[EAM (force field)] Co₆MoW (P6̄m2, No. 187), at 5 GPa: atomic volume = 11.8 Å³/atom
[PET-OMat-S (machine-learned potential)] Al9PtNi2 (P4/mmm): atomic volume = 14.3 Å³/atom
[PBE] Nb₂W (P3̄m1, No. 164), +0.5% biaxial strain in the (0001) plane: atomic volume = 17.3 Å³/atom
[PBEsol] PbSi₆C₇ (R3m, No. 160), -1.5% biaxial strain in the (0001) plane: atomic volume = 11.0 Å³/atom
[r²SCAN] CdY (Pm3̄m, No. 221): atomic volume = 26.1 Å³/atom; vs experiment: volume = 25.72 Å³/atom (diffraction)
[PBEsol] OsS₂ (osmium(IV) sulfide) (Pnnm, No. 58): atomic volume = 15.3 Å³/atom; vs experiment: OsS2 (Pa-3): volume = 14.79 Å³/atom (diffraction)
[MACE-MPA-0+D3(BJ) (machine-learned potential)] SnSb₂O₆ (R3, No. 146), +1% uniaxial strain along [11-20]: atomic volume = 15.0 Å³/atom
[PET-OMAD-S (machine-learned potential)] Cd₄S₃Se (Cm, No. 8): atomic volume = 25.6 Å³/atom
[PET-OMat-S (machine-learned potential)] Ru₃TiCN₃ (P3m1, No. 156): atomic volume = 10.5 Å³/atom
[PBE+D3(BJ)] Mo₂WNbS₈ (P6̄m2, No. 187), at 0.5 GPa: atomic volume = 17.4 Å³/atom
[r2SCAN+rVV10] VS₂ (vanadium(IV) sulfide) (P3̄m1, No. 164), +2.4% biaxial strain in the (0001) plane: atomic volume = 17.6 Å³/atom
[PET-OMAD-S (machine-learned potential)] paraelectric lithium metaniobate (R3̄c, No. 167): atomic volume = 10.6 Å³/atom; vs experiment: volume = 10.29 Å³/atom (diffraction)
[PET-OMat-S (machine-learned potential)] Nb₂O₅ (diniobium pentoxide) (I4/mmm, No. 139): atomic volume = 19.7 Å³/atom; vs experiment: Nb2O5 (C2/c): volume = 11.91 Å³/atom (diffraction)
[PET-MAD-S 1.6 (machine-learned potential)] Ta₂O₅ (ditantalum pentoxide) (I4/mmm, No. 139): atomic volume = 18.7 Å³/atom; vs experiment: Ta2O5 (Pmmm): volume = 12.73 Å³/atom (diffraction)
[PET-OMat-S (machine-learned potential)] TaRhCo2 (P4/mmm), +1.5% biaxial strain in the (100) plane: atomic volume = 13.2 Å³/atom
[LDA] As2Se3 (R-3m): atomic volume = 22.6 Å³/atom; vs experiment: As2Se3 (P21/c): volume = 25.62 Å³/atom (diffraction)